DFT results

1. HfZr₂WF₁₂ (#166): PBEsol density 4.648 g/cm^3, average distance from each atom to its closest neighbor 2.031 Å, a-axis length 6.151 Å, c 25.28 Å, W-site bond length averaged over the 6 nearest neighbours 2.050 Å
2. TaSbO₅ (#38): PBEsol density 6.567 g/cm^3, average distance from each atom to its closest neighbor 1.930 Å, a-axis length 3.841 Å, length of lattice vector b 3.864 Å, c 13.04 Å, Sb-site bond length averaged over the 6 nearest neighbours 1.985 Å
3. Ni₂Si (#225): PBE density 6.419 g/cm^3, average distance from each atom to its closest neighbor 2.303 Å, a-axis length 5.320 Å, Ni-site bond length averaged over the 4 nearest neighbours 2.303 Å [observed: Ni2Si (Pnma): density = 7.4 g/cm³ (300 K)]
4. La₂TiFeO₆ (#123): PBEsol density 6.963 g/cm^3, average distance from each atom to its closest neighbor 2.056 Å, a-axis length 3.869 Å, c 7.608 Å, Fe-site bond length averaged over the 6 nearest neighbours 1.919 Å
5. Pt₂Bi (#129): PBE density 16.54 g/cm^3, average distance from each atom to its closest neighbor 2.830 Å, a-axis length 4.016 Å, c 7.460 Å, Bi-site bond length averaged over the 9 nearest neighbours 3.071 Å
6. perovskite RbMnF3 (Pm-3m), +1.6% biaxial strain in the (001) plane: r2SCAN density 4.256 g/cm^3, average distance from each atom to its closest neighbor 2.294 Å, smallest first-neighbour distance of rubidium 2.996 Å, longest Rb–neighbour distance in the first coordination sphere 3.036 Å, (001) out-of-plane strain -1.094 % [observed: unstrained RbMnF3 (cubic perovskite, Pm-3m): density = 4.317 g/cm³ (300 K, X-ray density)]
7. Ta₂O₅ (#139): r2SCAN density 5.548 g/cm^3, average distance from each atom to its closest neighbor 1.910 Å, a-axis length 5.260 Å, c 9.561 Å, shortest Ta–X distance (X any atom) 1.888 Å [observed: Ta2O5 (rhombic): density = 8.2 g/cm³]
8. Ge₂S₃Se (#156): PBE+D3(BJ) density 4.439 g/cm^3, average distance from each atom to its closest neighbor 2.446 Å, a-axis length 3.450 Å, c 11.62 Å, Ge-site bond length averaged over the 6 nearest neighbours 2.457 Å
9. In3Ga3Sb2As4 (Pm): PBEsol density 5.529 g/cm^3, average distance from each atom to its closest neighbor 2.542 Å, a-axis length 7.401 Å, length of lattice vector b 4.257 Å, c 10.46 Å, β angle of the conventional unit cell 90.20 °
10. W₃ReSe₂Te₆ (#6): r2SCAN+D3(BJ) density 9.204 g/cm^3, average distance from each atom to its closest neighbor 2.656 Å, a-axis length 6.179 Å, length of lattice vector b 3.430 Å, c 14.15 Å, β angle of the conventional unit cell 91.90 °
11. Cu₃S₄ (#227): r2SCAN density 4.620 g/cm^3, average distance from each atom to its closest neighbor 2.265 Å, a-axis length 9.715 Å, average Cu-site bond length (first coordination sphere) 2.326 Å
12. fluorite CaF₂, uniaxial [110] strain of +0.75%: r2SCAN density 3.192 g/cm^3, average distance from each atom to its closest neighbor 2.357 Å, smallest first-neighbour distance of calcium 2.357 Å, longest Ca–neighbour distance in the first coordination sphere 2.369 Å, average transverse strain -0.227 % [observed: unstrained CaF2 (fluorite, Fm-3m): density = 3.2 g/cm³ (colorless)]
13. GaYO₃ (#156): PBEsol density 5.556 g/cm^3, average distance from each atom to its closest neighbor 1.998 Å, a-axis length 3.383 Å, c 6.232 Å, Ga-site bond length averaged over the 7 nearest neighbours 2.370 Å
14. CdCoO₃ (#123), initially P4/mmm: PBEsol density 7.114 g/cm^3, average distance from each atom to its closest neighbor 1.985 Å, shortest Co–X distance (X any atom) 1.802 Å
15. Cd₃Sn₂MgO₆ (#99): rVV10 density 5.712 g/cm^3, average distance from each atom to its closest neighbor 2.221 Å, a-axis length 4.138 Å, c 11.80 Å, Mg-site bond length averaged over the 4 nearest neighbours 2.086 Å
16. MgCdNiO3 (Cmcm): PBEsol density 5.936 g/cm^3, average distance from each atom to its closest neighbor 2.030 Å, a-axis length 3.989 Å, length of lattice vector b 15.92 Å, c 4.288 Å, Ni-site bond length averaged over the 4 nearest neighbours 2.030 Å
17. Sc₃Hf₂N₃O₄ (#71): PBEsol density 6.479 g/cm^3, average distance from each atom to its closest neighbor 2.032 Å, a-axis length 3.788 Å, length of lattice vector b 4.191 Å, c 19.30 Å, Hf-site bond length averaged over the 6 nearest neighbours 2.064 Å
18. BiTeF (#186): r2SCAN+D3(BJ) density 7.289 g/cm^3, average distance from each atom to its closest neighbor 2.692 Å, a-axis length 4.158 Å, c 10.82 Å, F-site bond length averaged over the 3 nearest neighbours 2.541 Å
19. Au3Ga3Bi2 (Pmm2): PBE density 10.12 g/cm^3, average distance from each atom to its closest neighbor 2.673 Å, a-axis length 4.661 Å, length of lattice vector b 8.232 Å, c 5.211 Å, average Bi-site bond length (first coordination sphere) 3.104 Å
20. NaYO₂ (#166): PBE density 4.222 g/cm^3, average distance from each atom to its closest neighbor 2.362 Å, a-axis length 3.422 Å, c 16.74 Å, Na-site bond length averaged over the 6 nearest neighbours 2.553 Å [observed: a = 3.405, c = 16.601 Å (powder XRD)]
21. cubic BaZrO₃, (001) plane strained biaxially by -1.5%: PBE density 6.174 g/cm^3, average distance from each atom to its closest neighbor 2.269 Å, smallest first-neighbour distance of barium 2.950 Å, longest Ba–neighbour distance in the first coordination sphere 2.986 Å, (001) out-of-plane strain 0.862 % [observed: unstrained BaZrO3 (cubic, Pm-3m): density = 6.26 g/cm³ (theoretical (X-ray) density)]
22. PtIr2CoSi4 (Pm): PBEsol density 11.38 g/cm^3, average distance from each atom to its closest neighbor 2.354 Å, a-axis length 5.375 Å, length of lattice vector b 3.350 Å, c 6.083 Å, β angle of the conventional unit cell 90.08 °
23. SnSi₂O₆ (#21): r2SCAN density 3.091 g/cm^3, average distance from each atom to its closest neighbor 1.646 Å, a-axis length 5.188 Å, length of lattice vector b 9.558 Å, c 5.869 Å, Sn-site bond length averaged over the 4 nearest neighbours 1.923 Å
24. Ru3O8 (Cmmm): PBE density 5.840 g/cm^3, average distance from each atom to its closest neighbor 1.891 Å, a-axis length 6.264 Å, length of lattice vector b 10.61 Å, c 3.688 Å, average Ru-site bond length (first coordination sphere) 1.969 Å
25. PtIr3SiGe3 (Pm): PBE density 13.36 g/cm^3, average distance from each atom to its closest neighbor 2.466 Å, a-axis length 5.593 Å, length of lattice vector b 3.581 Å, c 6.316 Å, β angle of the conventional unit cell 90.27 °
26. A15 Mo₃Os (#223): PBE density 12.81 g/cm^3, average distance from each atom to its closest neighbor 2.566 Å, a-axis length 4.985 Å, Mo-site bond length averaged over the 14 nearest neighbours 2.897 Å [observed: density = 13.1 g/cm³ (approximate), a = 4.973 Å (A15)]
27. Ba₃SeTe₂ (#187), P6̄m2 atomic arrangement with 19% mixed pairs: PBEsol density 5.204 g/cm^3, average distance from each atom to its closest neighbor 3.392 Å, a-axis length 4.735 Å, c 24.52 Å
28. TiIn (Pm-3m): PBE density 6.958 g/cm^3, average distance from each atom to its closest neighbor 2.933 Å, a-axis length 3.386 Å, shortest In–X distance (X any atom) 2.933 Å
29. Co₄HfTiSi₄ (#65): PBE density 7.272 g/cm^3, average distance from each atom to its closest neighbor 2.353 Å, a-axis length 5.223 Å, length of lattice vector b 9.618 Å, c 5.223 Å, Ti-site bond length averaged over the 16 nearest neighbours 2.943 Å
30. LaIr₂ (#227), (001) plane strained biaxially by -3%: PBE density 15.41 g/cm^3, average distance from each atom to its closest neighbor 2.812 Å, smallest first-neighbour distance of iridium 2.653 Å, longest Ir–neighbour distance in the first coordination sphere 2.745 Å, (001) out-of-plane strain 3.608 %
31. LiAsSe₂ (#123): r2SCAN density 5.069 g/cm^3, average distance from each atom to its closest neighbor 2.644 Å, a-axis length 3.854 Å, c 5.288 Å, shortest Li–X distance (X any atom) 2.644 Å
32. Na4PtPdF12 (R-3m): PBE density 3.998 g/cm^3, average distance from each atom to its closest neighbor 2.097 Å, a-axis length 5.573 Å, c 28.79 Å, Na-site bond length averaged over the 12 nearest neighbours 2.847 Å